Calculated properties

CuLaS2 (P3m1) by PBEsol+D3(BJ) => volume 20.9 Å³/atom [expt.: CuLaS2 (P21/c): volume 20.70 Å³/atom (diffraction)]
Ta3NbSe8 (R-3m) by r²SCAN+D3(BJ) => volume 22.5 Å³/atom
MgTe (P42/mnm), at 4 GPa by PET-OMat-S (machine-learned potential) => volume 24.8 Å³/atom [expt.: MgTe (P63mc) at ambient pressure: volume 32.42 Å³/atom (diffraction)]
CN3NbW3 (Amm2) by r2SCAN meta-GGA => volume 10.4 Å³/atom
O3PbTi (P21/m), ε_biax = -1.5% in the (100) plane by HSE06 hybrid DFT => volume 15.3 Å³/atom [expt.: unstrained O3PbTi (P4mm): volume 12.63 Å³/atom (diffraction)]
CaGaPtY (Amm2) by r2SCAN meta-GGA => volume 23.6 Å³/atom
AuCrSe4 (P2/m) by GAM => volume 25.1 Å³/atom
Li3MoO3F3 (R3) by BEEF-vdW => volume 10.8 Å³/atom
S3SeTiZr (Cm) by r²SCAN+D3(BJ)-ATM => volume 21.8 Å³/atom
O3ScY (R-3) by mBEEF => volume 13.3 Å³/atom
GaIr2Zn (Fm-3m) by N12 => volume 13.6 Å³/atom
BaCFO3Rb (P-6m2) by DFT-LDA => volume 17.7 Å³/atom
Ta6CN5 (R32) by DFT-LDA => volume 10.5 Å³/atom
Ba3Zn (P4/mmm) by BEEF-vdW => volume 48.6 Å³/atom
CsRbAu2Se2 (Amm2) by optB88-vdW => volume 33.6 Å³/atom
Al8As3N5 (I-4m2) by r2SCAN meta-GGA => volume 14.3 Å³/atom
Ca3MgO4 (Cmmm), -0.8% [001] uniaxial strain by r2SCAN meta-GGA => volume 12.7 Å³/atom
BiS2Sc (C2/c) by DFT-LDA => volume 23.3 Å³/atom
HgTe (P3221), +2% biaxial strain in the (11-20) plane by AM05 (remark: doubtful: it relaxed to a cell whose proportions differ from the given one's by over 8%) => volume 29.1 Å³/atom [expt.: unstrained HgTe (F-43m): volume 34.01 Å³/atom (diffraction)]
AlRuTi (P-62m) by DFT-LDA => volume 14.5 Å³/atom
O8SnTi3 (Immm) by rigid-ion Morse (force field) => volume 10.8 Å³/atom
AgAu2Cu (P4/mmm) by DFT (PBEsol) => volume 15.5 Å³/atom
CuGe3NiO8 (Cm) by HISS => volume 10.1 Å³/atom
AsMg2P3Si2 (C2) by r2SCAN meta-GGA => volume 21.4 Å³/atom
CSi5 (C2/m) by HSE06 hybrid DFT => volume 16.5 Å³/atom
Ag2Cl6MgSn (R3) by PET-MAD-S 1.6 (machine-learned potential) => volume 24.7 Å³/atom
PdPtRh8 (P4/m) by MACE-MPA-0 (machine-learned potential) => volume 14.4 Å³/atom
N2OZr2 (I4/mmm) by DFT-LDA => volume 17.0 Å³/atom
SnHg4Se5 (I-4) by HSE06 hybrid DFT => volume 31.1 Å³/atom
TiTa2Pt (Ama2) by r²SCAN+SOC => volume 16.7 Å³/atom
At2Ca2ClF (P-4m2) by rev-vdW-DF2 => volume 29.3 Å³/atom
AlCs2ScTe4 (C2) by DFT-LDA => volume 38.3 Å³/atom